* L10 FePd (P4/mmm), spins parallel: LDA DOS within ~0.4 eV of E_F 0.823 states/eV per atom, spin polarization ratio near the Fermi energy -45.12 %, maximum local spin moment 2.745 μB; vs observed: FePd (P4/mmm): ordered moment 3.01 μB (for Fe, extrapolated from room temperature to 0 K, by neutron diffraction)
* CoNi3Cu2 (P-3m1, trigonal): HSEsol DOS within ~0.4 eV of E_F 0.347 states/eV per atom, spin polarization ratio near the Fermi energy -29.77 %, maximum local spin moment 2.234 μB
* Sn6Ge5Pb (P3m1, trigonal): HSE06 DOS within ~0.4 eV of E_F 0.115 states/eV per atom
* Mo2As2P (Amm2, orthorhombic): r2SCAN DOS within ~0.4 eV of E_F 0.256 states/eV per atom, relative energy vs. the Imm2 ordering with 30% heteroatomic pairs -67.80 meV atom⁻¹
* OsTe2Br12 (C2/m, monoclinic): optB88-vdW DOS within ~0.4 eV of E_F 0.337 states/eV per atom, spin polarization ratio near the Fermi energy -57.21 %, maximum local spin moment 1.139 μB
* TaW4ZrN6 (P-6m2, hexagonal), at the lattice parameters of TaW4MoN6: HSE06 DOS within ~0.4 eV of E_F 0.321 states/eV per atom
* NbW3S7Se (P3m1, trigonal): GFN1-xTB (tight binding) DOS within ~0.4 eV of E_F 0.298 states/eV per atom
* Sc3SnO2 (P6_3/mmc, hexagonal), at the lattice parameters of Sc3SnN2: rMS-RPBEl DOS within ~0.4 eV of E_F 0.484 states/eV per atom